Computed values

We ran DFT (r2SCAN) on tetragonal Bi₂O₂Te (I4/mmm) (biaxially strained by -1.6% in the (110) plane) and found that its a is 3.976 Å, its c is 12.59 Å, its ρ is 9.640 g cm⁻³, its mean NN distance is 2.542 Å, its distance from oxygen to the closest atom in its first coordination shell is 2.333 Å and its longest O bond length in the first coordination shell is 2.333 Å. When unstrained Bi2O2Te (tetragonal layered, I4/mmm) is measured, a = 3.98, c = 12.7 Å.

We ran hybrid DFT (HSE06) on rhombohedral YFrSe₂ (R3̄m) (-1.6% [112̄0] uniaxial strain) and found that its a is 4.258 Å, its c is 25.53 Å, its ρ is 5.900 g cm⁻³, its mean NN distance is 3.078 Å, its distance from francium to the closest atom in its first coordination shell is 3.647 Å and its longest Fr bond length in the first coordination shell is 3.650 Å.

We ran DFT (r2SCAN) on orthorhombic PtSrAs (Fdd2) and found that its a is 6.097 Å, its unit cell dimension b is 6.098 Å, its c is 14.96 Å, its ρ is 8.540 g cm⁻³, its mean NN distance is 2.748 Å and its average distance from Pt to its 3 nearest neighbors is 2.492 Å.

When tetragonal Al₂ZnSe₄ (P4̄2m) (-0.75% [110] uniaxial strain) is calculated with DFT (r2SCAN), the a is 5.428 Å, the c is 5.660 Å, the ρ is 4.334 g cm⁻³, the mean NN distance is 2.414 Å, the distance from zinc to the closest atom in its first coordination shell is 2.457 Å and the longest Zn bond length in the first coordination shell is 2.459 Å. When unstrained Al2ZnSe4 (chalcopyrite type, I-4) is measured, the density is 4.37 g/cm³.